| Formula | Space group | Case | Functional | Computed bandgap energy [eV] | experimental value |
|---|---|---|---|---|---|
| Y₂GeSiO₇ | Cm | under biaxial strain of +2% in the (001) plane | HSE06@PBE | 6.14 | - |
| Ga3Al4As7 | R3m | R3m order with 43% unlike pairs | PBE | 0.77 | - |
| cubic pyrochlore Ta₂Pb₂O₇ | - | - | HSE06 | 2.55 | - |
| Mo2Se3Te | P3m1 | - | PBE0@PBE | 1.65 | Mo2Se3Te (alloy, P63/mmc): optical gap = 1.42 eV (1 layer, photoluminescence peak) |
| cubic TiBaO₃ | Pm-3m | - | HSE03 | 2.96 | band gap = 3.41 eV (thermal gap from high-temperature equilibrium conductivity (above 600 C), conductivity minimum vs PO2) |
| alpha-quartz SiO₂ | - | ε = -3.6% along [0001], all other strain components zero | LDA | 5.55 | unstrained SiO2 (quartz, P3121): band gap = 9.0 eV (approximate) |
| RuNi2Ga | Fm-3m | - | vdW-DF | 0.00 | - |
| rutile GeO₂ | - | - | PBE | 1.20 | optical gap = 5.35 eV (rutile, direct-allowed transition) |